First-principles data

Task: estimate the GGA-PBEsol result for GaAlP2 [R3m] (at 6 GPa).
Answer: cell volume per atom 19.1 A^3/atom

Q: What does GGA-PBE give for orthorhombic CuCaOS [No. 47] (pressure: 5 GPa)?
A: The cell volume per atom is 15.7 A^3/atom.

Task: estimate the PET-OMAD-S (machine-learned potential) result for cubic silicon nitride (pressure: 1.5 GPa).
Answer: cell volume per atom 8.3 A^3/atom
In the lab, Si3N4 (P63/m) at ambient pressure shows a volume of 10.39 Å³/atom (200 K, diffraction).

Task: estimate the GGA-PBEsol result for B2 PtMn [Pm-3m] (remark: not the ground state).
Answer: cell volume per atom 14.6 A^3/atom
As measured, PtMn (P4/mmm) has a volume of 14.66 Å³/atom (diffraction).

Task: estimate the LDA result for tetragonal ordered In0.25Sc0.25Al0.5N [No. 111].
Answer: cell volume per atom 12.2 A^3/atom

Q: What does LDA give for rhombohedral NbRuN2 [No. 166]?
A: The cell volume per atom is 9.7 A^3/atom.

Task: estimate the PET-MAD-S 1.6 (machine-learned potential) result for tetragonal Sn2Ba3Te7 [No. 139].
Answer: cell volume per atom 37.7 A^3/atom

Q: What does PET-MAD-S 1.6 (machine-learned potential) give for hexagonal RbI (rubidium iodide) [No. 194] (pressure: 1 GPa)?
A: The cell volume per atom is 46.6 A^3/atom.
As measured, RbI (Fm-3m) at ambient pressure has a volume of 49.21 Å³/atom (diffraction).

Q: What does PBE+U give for tetragonal V2SmBa2O7 [No. 139]?
A: The cell volume per atom is 13.9 A^3/atom.

Q: What does rev-vdW-DF2 give for PtWSe4 [P2/m]?
A: The cell volume per atom is 21.6 A^3/atom.

Q: What does LDA give for rhombohedral SnBi2PbO6 [No. 146]?
A: The cell volume per atom is 15.1 A^3/atom.

Task: estimate the MACE-MPA-0 (machine-learned potential) result for monoclinic Cr2TiMoN4 [No. 10].
Answer: cell volume per atom 9.1 A^3/atom